Computed values

When Sr in Fm-3m is calculated with PET-OMAD-S (machine-learned potential), the average volume per atom is 52 Å^3/atom. Experimentally, Sr (Fm-3m) has a volume of 56.32 Å³/atom (diffraction). When CdMgSe<sub>2</sub> in P3m1 is calculated with DFT-PBEsol, the average volume per atom is 27 Å^3/atom. When Mg<sub>3</sub>Al<sub>2</sub>O<sub>6</sub> in R3m (P = 12 GPa) is calculated with PBE+D3, the average volume per atom is 10 Å^3/atom. We ran DFT-PBEsol on CdHgTe<sub>2</sub> in R3m and found that its average volume per atom is 34 Å^3/atom. When spinel Sn<sub>3</sub>N<sub>4</sub> is calculated with PET-MAD-S 1.6+D3(BJ) (machine-learned potential), the average volume per atom is 13 Å^3/atom. When Co2Pt2SiGe in Pm is calculated with DFT (r2SCAN) (remark: doubtful), the average volume per atom is 13 Å^3/atom. We ran DFT-PBE on ZnSe and found that its average volume per atom is 24 Å^3/atom. As measured, ZnSe (F-43m) has a volume of 22.55 Å³/atom (diffraction). We ran CHGNet 0.3.0 (machine-learned potential) on Ti<sub>3</sub>GeS<sub>4</sub>O in P-6m2 and found that its average volume per atom is 17 Å^3/atom. When SrGaGeH in P3m1 is calculated with DFT (r2SCAN), the average volume per atom is 19 Å^3/atom. When GeSb<sub>2</sub>S<sub>4</sub> in R3m (+0.5% uniaxial strain parallel to [0001]) is calculated with DFT (LDA), the average volume per atom is 22 Å^3/atom. We ran MACE-MPA-0 (machine-learned potential) on Ga<sub>2</sub>NAs in P3m1 and found that its average volume per atom is 17 Å^3/atom. When rock-salt GaN in Fm-3m is calculated with MS2, the average volume per atom is 10 Å^3/atom. Experimentally, GaN (P63mc) has a volume of 11.52 Å³/atom (diffraction).